Q: What does r²SCAN+rVV10 give for NbPtTe5 (space group Cmcm)?
A: The V/N is 28.1 Å³/atom.

Task: estimate the r²SCAN result for RhGe$_{32}$Si$_{31}$ (space group P$\bar{4}$3m).
Answer: V/N 21.3 Å³/atom

Task: estimate the HSE06 result for GeMoO$_{4}$ (space group I4$_{1}$md).
Answer: V/N 10.3 Å³/atom

Q: What does HSEsol give for Lu$_{3}$SbO$_{7}$ (space group Cmcm)?
A: The V/N is 12.4 Å³/atom.

Task: estimate the r²SCAN result for fergusonite lanthanum orthoniobate (space group C2/c).
Answer: V/N 14.0 Å³/atom
In the lab, it shows a volume of 13.85 Å³/atom (diffraction).

Task: estimate the r²SCAN+rVV10 result for KC4ON3H2 (space group P21/c).
Answer: V/N 13.2 Å³/atom
When it is measured, the volume is 13.88 Å³/atom (298 K, diffraction).

Q: What does r²SCAN give for AgTa$_{2}$Te$_{4}$ (silver tantalum telluride) (space group C2/m)?
A: The V/N is 25.7 Å³/atom.

Task: estimate the r²SCAN+rVV10 result for GeB31N32 (space group Imm2).
Answer: V/N 8.9 Å³/atom